First-principles data

TaTiO4 (space group #109) / r2SCAN / density of states N(E) averaged over approximately EF ± 0.4 eV 0.205 states/eV per atom / near-EF spin polarization 78.93 % / max. atomic spin moment ms 0.627 μ_B
W4Mo (space group R-3m), (0001) surface, 13.6 Å film / PBEsol / average nearest-neighbor distance ⟨dNN⟩ 2.627 angstrom / separation of the film's two opposite outermost atomic planes 12.20 angstrom / shortest interatomic distance 2.482 angstrom
CsRb3Pt2Cl12 (space group P-4m2) / r2SCAN (remark: doubtful) / electron effective mass m* 0.79 m_e
Pt2Ni2GeSi3 (space group P4mm), Co substituting for Si (next to 4 Ge, 5 Ni and 1 Pt), under -2% of biaxial strain in the (001) plane, 1 in 12 / PBE / lattice parameter a 3.291 angstrom / c-axis lattice parameter 10.05 angstrom / mean dopant–neighbour distance over the 10 closest atoms 2.624 angstrom / per-atom volume change ΔV/V0 0.490 %
ordered Sn0.5Ge0.5O2 (space group #31), (100) surface, 9.3 Å film / LDA / electron affinity χ 6.40 eV
Al2GaAs3 (space group #119) / PET-OMat-S (machine-learned potential) / cell volume per atom 23.6 Å³/atom
In3As2Sb (space group I-4m2) / r2SCAN / cell volume per atom 30.7 Å³/atom
AlW2Si3 (space group #99), (110) surface, 4.6 Å film / PBE / average nearest-neighbor distance ⟨dNN⟩ 2.561 angstrom / separation of the film's two opposite outermost atomic planes 2.851 angstrom / shortest interatomic distance 2.537 angstrom
AlCuRu2 (space group #31), (100) surface, 8.6 Å film / PBEsol / specific surface energy 1.88 J/m^2
MnMgO3 (space group #148) / PBEsol / max. atomic spin moment ms 2.370 μ_B [observed: ordered moment 2.527 μB (for Mn, 3 K, powder neutron diffraction)]
MgSrSe2 (space group #166), Rb dopant on a Sr site, under -1.5% of biaxial strain in the (0001) plane ({111} on the underlying cubic axes), 1 in 7 / PBEsol / lattice parameter a 4.063 angstrom / c-axis lattice parameter 20.60 angstrom / mean dopant–neighbour distance over the 6 closest atoms 3.166 angstrom / per-atom volume change ΔV/V0 1.119 %
InScYN3 (space group #44), (010) surface, 4.7 Å film / HSE06 / IP 4.35 eV